First-principles data

compound	symmetry	system	theory	computed band gap [eV]	measured
TiAg2Na2S4	C222, #21	-	DFT (r2SCAN)	1.66	-
CuNiLaSi	P-6m2, #187	constrained to the SrNiCuSi lattice	DFT-PBEsol	0.00	-
ZnLiCsS2	I-4m2, #119	-	DFT (r2SCAN)	3.19	-
PbGe2Te3	Cm, #8	-	hybrid DFT (HSE06)	0.88	-
Sn2AuAg2	P3m1, #156	under 3 GPa pressure	WC	0.00	-
davemaoite (CaSiO3)	Pm-3m, #221	(110) in-plane biaxial strain of +1.5%	hybrid DFT (HSE06)	5.47	-
Au3Li	P4/mmm	on the lattice of Au3Zn	hybrid DFT (HSE06)	0.00	-
Ga2Te5	I4/m, #87	(001) in-plane biaxial strain of +2.4%	hybrid DFT (HSE06)	1.74	Ga2Te5 (I4/m): smallest direct gap 1.36 eV (film, optical absorption corrected for scattering)
Tl3Na2Br5	C2/m, #12	-	evGW0@r2SCAN	4.31	-
PdKCsCl4	Pmmm, #47	(001) in-plane biaxial strain of -3%	B3PW91	3.48	-
CdPd5	P4/mmm, #123	-	hybrid DFT (HSE06)	0.00	-
LaRb3Cl6	C2/m, #12	-	hybrid DFT (HSE06)	6.36	-
Al3Ga4PAs6	R3m, #160	under uniaxial strain of +1.5% in the [0001] direction	DD-r2SCANH	1.80	-
stannite HgCu2SiTe4	I-42m, #121	-	PBE0+SOC	1.27	-
AlInO2	I4mm	-2% uniaxial strain along [110]	DFT-PBEsol	2.38	-
AgGaSe2	P-4m2	+2.4% uniaxial strain along [110], other dimensions held	GW (G₀W₀@r2SCAN)	0.72	unstrained AgGaSe2 (I-42d): band gap 1.76 eV (single crystal, 295 K, optical absorption edge)